Computed values

ordered Sn0.5Si0.25Ge0.25O2 (Pm) by SevenNet-0 (machine-learned potential) => volume 10.7 Å³ per atom
BaCuO3Sr (Pmmn) by GGA-PBE => volume 16.2 Å³ per atom
Th2S3-type O3Ti2 by GGA-PBEsol => volume 8.9 Å³ per atom; vs lab value: O3Ti2 (R-3c): volume 10.53 Å³/atom (diffraction)
Ti3CuAl2 (P2/m) by GGA-PBE => volume 15.6 Å³ per atom
CuInTe2 (P3m1) by GGA-PBE => volume 31.3 Å³ per atom; vs lab value: CuInTe2 (I-42d): volume 29.33 Å³/atom (diffraction)
PdPt3Ge4 (Pm) by LDA => volume 15.9 Å³ per atom
SrCu2Sb2 (P4/nmm) by GGA-PBEsol => volume 21.8 Å³ per atom
ordered CdSe0.5S0.5 (P-4m2) by r²SCAN => volume 27.2 Å³ per atom
O4SiW (Cmmm) by PET-OMat-S (machine-learned potential) => volume 10.1 Å³ per atom
FeB-type BTi by GGA-PBEsol => volume 10.4 Å³ per atom; vs lab value: volume 10.67 Å³/atom (diffraction)
CaGa2GeTe (P6_3mc) by PET-MAD-S 1.6 (machine-learned potential) => volume 26.2 Å³ per atom
LaCu2 (P6/mmm) by GGA-PBE => volume 21.0 Å³ per atom; vs lab value: volume 20.81 Å³/atom (diffraction)